Crystal & Symmetry & Case & Functional & Remark & Volume [Å³/atom] & experiment \\
\hline
WReS$_{4}$ & No. 187 & - & rev-vdW-DF2 & - & 17.8 & - \\
AlC$_2$Nb$_3$ & No. 194 & - & r²SCAN+SOC & - & 13.4 & - \\
Ga6PAs5 & Cm & -1.5% biaxial strain in the (001) plane & MACE-MPA-0+D3(BJ) (machine-learned potential) & - & 21.9 & - \\
Cu4NH & P-43m & - & PET-OMat-S (machine-learned potential) & - & 10.9 & - \\
MgSc$_2$Ta & No. 25 & pressure: 8 GPa & PBEsol & - & 19.0 & - \\
hexagonal antiperovskite Ba$_3$NSb & - & - & r2SCAN & - & 33.3 & - \\
M'-LuO$_4$Ta & - & - & PET-OMat-S (machine-learned potential) & doubtful: this method may have relaxed the cell to another structure than the given one & 12.6 & volume = 11.92 Å³/atom (diffraction) \\
N$_4$Nb$_2$TaTi & No. 156 & under biaxial strain of +1.5% in the (0001) plane & r²SCAN+D3(BJ) & - & 10.5 & - \\
ordered Cd$_{0.375}$Mg$_{0.625}$S & No. 156 & - & PBE & - & 24.4 & - \\
wurtzite BP & P63mc & -1% biaxial strain in the (0001) plane & r2SCAN & - & 11.4 & unstrained BP (F-43m): volume = 11.68 Å³/atom (diffraction) \\
FeGeNi & No. 194 & under biaxial strain of +0.8% in the (11-20) plane & PBE & - & 12.3 & - \\
InAgO & Pma2 & - & rev-vdW-DF2 & - & 19.1 & - \\